{"compound": "SnSb2Te4", "space_group": "R-3m, #166", "system": "under uniaxial strain of -1.5% in the [1-100] direction", "experimental value": "unstrained SnSb2Te4 (R-3m): highest zone-centre phonon 160.9 cm⁻¹ (Raman scattering)", "method": "r2SCAN+rVV10", "remark": "without LO-TO splitting", "highest optical phonon frequency at Γ [1/cm]": 170}
{"compound": "CuIrMg4", "space_group": "I422, #97", "method": "r²SCAN", "remark": "without LO-TO splitting", "highest optical phonon frequency at Γ [1/cm]": 300}
{"compound": "InAl3AsSb3", "space_group": "Cm", "system": "+1% biaxial strain in the (001) plane", "method": "r²SCAN", "remark": "without LO-TO splitting", "highest optical phonon frequency at Γ [1/cm]": 337}
{"compound": "W2NbTa3C3", "space_group": "P3m1, #156", "method": "PET-OMat-S (machine-learned potential)", "remark": "without LO-TO splitting", "highest optical phonon frequency at Γ [1/cm]": 651}
{"compound": "Ag2BaSiSe4", "space_group": "I-42m, #121", "system": "+1% (001) biaxial strain", "method": "PET-OMAD-S (machine-learned potential)", "remark": "without LO-TO splitting", "highest optical phonon frequency at Γ [1/cm]": 397}
{"compound": "BCl3 (boron(III) chloride)", "space_group": "P63/m, #176", "method": "PBEsol+D3(BJ)", "remark": "without LO-TO splitting", "highest optical phonon frequency at Γ [1/cm]": 927}
{"compound": "AlCa3O", "space_group": "Pm-3m, #221", "method": "GGA-PBEsol", "remark": "without LO-TO splitting", "highest optical phonon frequency at Γ [1/cm]": 280}
{"compound": "PdCaGe", "space_group": "P63/mmc, #194", "method": "MACE-MPA-0 (machine-learned potential)", "remark": "without LO-TO splitting", "highest optical phonon frequency at Γ [1/cm]": 185}
{"compound": "CsCl-type RuSi", "space_group": "Pm-3m", "method": "PET-MAD-S 1.6 (machine-learned potential)", "remark": "without LO-TO splitting", "highest optical phonon frequency at Γ [1/cm]": 246}
{"compound": "Mo7Ir", "space_group": "I4/mmm", "method": "GGA-PBEsol", "remark": "without LO-TO splitting", "highest optical phonon frequency at Γ [1/cm]": 257}
{"compound": "Ga2InBSb4", "space_group": "Pm, #6", "system": "+3% (001) biaxial strain", "method": "MACE-MPA-0 (machine-learned potential)", "remark": "without LO-TO splitting", "highest optical phonon frequency at Γ [1/cm]": 412}
{"compound": "CsBrF6", "space_group": "R-3m", "system": "+1.5% biaxial strain in the (11-20) plane", "experimental value": "unstrained CsBrF6 (R-3): highest zone-centre phonon 562 cm⁻¹ (powder, Raman)", "method": "HISS+SOC", "remark": "without LO-TO splitting", "highest optical phonon frequency at Γ [1/cm]": 620}
{"compound": "CdIr2Y2", "space_group": "Immm, #71", "method": "GGA-PBEsol", "remark": "without LO-TO splitting", "highest optical phonon frequency at Γ [1/cm]": 195}
{"compound": "GaInLi2SeTe3", "space_group": "P1, #1", "system": "at p = 6 GPa", "method": "PET-OMat-S (machine-learned potential)", "remark": "without LO-TO splitting", "highest optical phonon frequency at Γ [1/cm]": 364}
{"compound": "Be5HgS3Se3", "space_group": "P3m1, #156", "method": "GGA-PBEsol", "remark": "without LO-TO splitting", "highest optical phonon frequency at Γ [1/cm]": 626}
{"compound": "ScNbSe4", "space_group": "C2/m", "method": "r²SCAN", "remark": "without LO-TO splitting", "highest optical phonon frequency at Γ [1/cm]": 318}